DFT results

LiNiH3 in Pm-3m / r2SCAN / heat of formation -0.29 eV/atom
PdTiS2 in P-3m1, no. 164 / r²SCAN+rVV10 / net magnetization 0.00 μB/atom
Si(SeO3)2 in P6_3mc, no. 186, (0001) face / r2SCAN / surface energy 0.02 J m⁻²
Bi3Fe2SbO10 in P2_1, no. 4 / r²SCAN+U+rVV10 / maximum local magnetic moment 3.94 μ_B / spontaneous magnetization 0.00 T / energy by which FM order is favored over the best competing order -176.8 meV per magnetic atom
ReFe in P4/nmm / r2SCAN / heat of formation 0.06 eV/atom
S6O18 in R-3, no. 148 / GW (G0W0@r²SCAN) / theoretical band gap Eg 9.60 eV
calcite-type ScBO3 in R-3c / r2SCAN / bulk modulus K 176 GPa; vs observed: bulk modulus 166 GPa (synchrotron powder XRD in a diamond anvil cell at room temperature)
TcMn2Fe in Pmmm, no. 47 / r2SCAN / shear modulus 57 GPa / Young's modulus of elasticity 149 GPa
La2Fe4Ge3Si in Amm2, no. 38 / r2SCAN / ρ 6.85 g/cm^3 / E_compound − E_competing phases 74 meV/atom / E_coh per atom 4.74 eV/atom / DOS at EF 0.52 per eV per atom
Fe6CoPt in Pm-3, no. 200 / r2SCAN / net magnetization 2.37 μB/atom
BiCoGaO6 in P312, no. 149 / r²SCAN+U+rVV10 / theoretical smallest direct gap 0.71 eV
Ga2V3S6 in P-3m1 / r2SCAN / bulk modulus K 36 GPa
SrMgIn2O5 in P2_1, no. 4 / r2SCAN / atomic volume 12.7 Å³/atom
Ga2TiS5 in Pm, no. 6 / r²SCAN+rVV10 / ρ 3.51 g/cm^3 / E_compound − E_competing phases 20 meV/atom / E_coh per atom 4.35 eV/atom / DOS at EF 0.06 per eV per atom
Sr2YPSe6 in I4/mcm, no. 140 / r2SCAN (remark: the magnetic order is undecided) / net magnetization 0.00 μB/atom
MgNi5As4 in P-1, no. 2 / r²SCAN+rVV10 / net magnetization 0.00 μB/atom
Ga7C in C2/m, no. 12 / r2SCAN / ρ 5.60 g/cm^3 / E_compound − E_competing phases 37 meV/atom / E_coh per atom 3.40 eV/atom / DOS at EF 0.17 per eV per atom
InAl3O6 in Pbcn, no. 60 / r2SCAN / heat of formation -2.86 eV/atom
Li2B3O4N in Cmc2_1, no. 36 / r²SCANh / atomic volume 6.6 Å³/atom
CsAu in Fm-3m, (210) surface / r2SCAN / surface energy 0.16 J m⁻²
Zr2WSe7 in P-3m1 / r²SCAN+rVV10 (remark: the magnetic order is undecided) / net magnetization 0.04 μB/atom
Co4BeSi8 in Pm-3m, no. 221 / r2SCAN / heat of formation -0.28 eV/atom
FePd7Be8 in Pm-3m, no. 221 / r2SCAN / shear modulus 98.8 GPa / Young's modulus of elasticity 253 GPa
Sb2Se2S in Pnma, no. 62 / r²SCAN+rVV10 / ρ 5.34 g/cm^3 / E_compound − E_competing phases 7 meV/atom / E_coh per atom 3.11 eV/atom